compound; symmetry; system; observed; functional; remark; result
Pd3P2S8; P-3m1; neutral S-on-Pd antisite, 26-atom cell; undoped Pd3P2S8 (P-3m1): band gap 2.12 eV; HSE06@PBE; -; "theoretical widest gap near the Fermi level 2.487 eV; theoretical gap between filled and empty levels 2.487 eV"
Pd5TlAs; P4/mmm; neutral Tl vacancy, 28-atom simulation cell, with respect to the elemental phases; -; LDA; doubtful: it includes the strain energy of another functional's geometry; formation energy 3.40 eV